According to WC, La2FeAlO6 (P4/mmm) has an average DOS within approximately ±0.2 eV of the Fermi level of 0.272 states/eV per atom and an electron spin polarization in an energy window around EF of -57.26 %.
According to DFT (PBEsol), AuBi3 (Pm-3m, No. 221) (remark: doubtful) has an average DOS within approximately ±0.2 eV of the Fermi level of 0.538 states/eV per atom, a mean carrier speed at the Fermi energy of 5.773 10⁵ m/s and a relative total energy (Fm-3m phase taken as zero) of -7.21 meV atom⁻¹.
According to DFT (PBE), Fe2CoPtNi8 (Amm2) has a net spin moment of 1.06 μB per atom.
At the revPBE level, Mg2PbSi (P63/mmc, No. 194) (remark: without LO-TO splitting) shows a highest phonon wavenumber at q = 0 (without LO–TO splitting) of 219 cm^-1.
According to PET-OMat-S (machine-learned potential), hafnium titanate (Cm, No. 8) has a volume of 13.5 Å^3/atom.
At the DFT (PBEsol) level, TaSbCl (P3m1, No. 156) shows an average DOS within approximately ±0.2 eV of the Fermi level of 0.431 states/eV per atom and a mean carrier speed at the Fermi energy of 5.272 10⁵ m/s.
According to PET-MAD-S 1.6 (machine-learned potential), Sr2HfZrO6 (P4/mmm) (at 6 GPa) has a volume of 13.6 Å^3/atom.
According to GFN1-xTB (tight binding), zincblende gallium arsenide (-1.5% biaxial strain in the (001) plane) has a volume of 23.7 Å^3/atom. Experimentally, unstrained GaAs (F-43m) has a volume of 22.59 Å³/atom (diffraction).
At the SevenNet-0 (machine-learned potential) level, RuNi3Ge3Si (Pm) (remark: doubtful: it relaxed to a cell whose proportions differ from the given one's by over 8%) shows a volume of 13.6 Å^3/atom.
At the MACE-MPA-0 (machine-learned potential) level, Co (Fm-3m) shows a volume of 10.9 Å^3/atom. Measurements on it find a volume of 11.13 Å³/atom (291 K, diffraction).
At the DFT-LDA level, Co2Ni3Si10 (R-3m, No. 166) (+1% uniaxial strain along [0001]) shows an average DOS within approximately ±0.4 eV of the Fermi level of 0.184 states/eV per atom.
According to DFT (PBE), Al2PAs (P3m1) has a hole effective mass (harmonic mean over directions) of 0.321 m0.
At the SevenNet-l3i5 (machine-learned potential) level, Mg3CdZn4O8 (Pm, No. 6) (+1% uniaxial strain along [001]) shows a strain energy of 0.568 meV atom⁻¹ and a σ_uniaxial (tensile > 0) of 1.421 GPa.
According to DFT (PBE), Ta2Nb2VC5 (Imm2) has a volume of 10.9 Å^3/atom.
According to Tersoff (force field), SiGe (Pmma, No. 51) (-1% biaxial strain in the (100) plane) has a lowest zone-centre optic mode frequency (negative when imaginary) of 180.0 cm^-1.
According to MACE-MPA-0 (machine-learned potential), AgMnAsS3 (Cc, No. 9) (remark: not the ground state) has a lowest zone-centre optic mode frequency (negative when imaginary) of 39.32 cm^-1.
At the PET-OMAD-S+D3(BJ) (machine-learned potential) level, BaPbSn2O6 (Amm2, No. 38) (+1% biaxial strain in the (001) plane, other dimensions held) shows a lowest zone-centre optic mode frequency (negative when imaginary) of -42.19 cm^-1.
At the DFT (r2SCAN) level, CoPdNi2Si8 (Cm, No. 8) (-0.8% biaxial strain in the (001) plane) shows a volume of 13.4 Å^3/atom.
At the DFT (PBE) level, Li2AuAlN2 (Pmn21, No. 31) shows an enthalpy of formation of -0.41 eV per atom.
At the rVV10 level, Mo4S3Te5 (Cm, No. 8) shows an enthalpy of formation of -0.45 eV per atom.
According to SevenNet-l3i5 (machine-learned potential), LaYSc2O6 (P3m1, No. 156) has an enthalpy of formation of -3.38 eV per atom.
According to rev-vdW-DF2, tungsten diselenide (R3m, No. 160) (on the lattice of WS2) has an avg. NN distance rNN of 2.510 Å and an average Se-site bond length (3 nearest neighbors) of 2.511 Å.
At the DFT (PBEsol) level, rock-salt InN (Fm-3m) (on the lattice of HfN) shows a Voigt–Reuss–Hill shear modulus of 136.6 GPa, an E_Hill of 350.6 GPa, an elastic stiffness constant C11 of 453.6 GPa, an elastic stiffness constant C12 of 178.6 GPa and an elastic stiffness constant C44 of 135.9 GPa.
At the PET-OMat-S (machine-learned potential) level, CsCl-type cobalt monosilicide (Pm-3m, No. 221) (+3.6% biaxial strain in the (111) plane) shows a volume of 11.3 Å^3/atom.
At the DFT (PBE) level, GaAlN2 (P3m1, No. 156) shows an a of 3.166 Å, a lattice constant c of 15.52 Å, a density of 4.612 g/cc, an avg. NN distance rNN of 1.923 Å, a shortest Ga–neighbor distance in the first coordination shell of 1.951 Å and a longest Ga bond length in the first coordination shell of 1.982 Å.
According to DFT (PBEsol), SnGe4SeTe4 (R3m, No. 160) (+1.5% uniaxial strain along [0001], other dimensions held) has a strain energy of 0.919 meV atom⁻¹ and a σ_uniaxial (tensile > 0) of 0.814 GPa.
According to PET-OMat-S (machine-learned potential), dinickel boride (I4/mcm, No. 140) (+2% biaxial strain in the (110) plane) has a strain energy of 8.876 meV atom⁻¹ and a mean in-plane stress (negative in compression) of 7.879 GPa.
According to DFT (r2SCAN), cubic BAs (F-43m) (+1.12% shear strain between [110] and [001]) (remark: doubtful) has an electron effective mass m* of 0.29 m0.
According to LAK, Ti2CN (P4/mmm, No. 123) (at 4 GPa) has an average DOS within approximately ±0.2 eV of the Fermi level of 0.304 states/eV per atom and a mean carrier speed at the Fermi energy of 6.316 10⁵ m/s.
At the SevenNet-l3i5 (machine-learned potential) level, WRuIr2O8 (Pmmm) (-4.5% biaxial strain in the (001) plane, other dimensions held) shows a strain energy of 96.98 meV atom⁻¹ and a mean in-plane stress (negative in compression) of -36.16 GPa.
According to DFT (PBE), NaF2H (R-3m, No. 166) has a lowest zone-centre optic mode frequency (negative when imaginary) of 146.5 cm^-1, an average electronic part of the relative permittivity of 1.701, an orientationally averaged refractive index in the long-wavelength limit of 1.304 and a double refraction (ne − no) of 0.075. Experimentally, it has a refractive index of 1.26 (at 589 nm, middle principal value).
According to DFT (PBEsol), Ge3Si5 (Cm, No. 8) (-0.75% uniaxial strain along [100]) has a hole effective mass (harmonic mean over directions) of 0.172 m0, a strain energy of 0.595 meV atom⁻¹ and a σ_uniaxial (tensile > 0) of -1.215 GPa.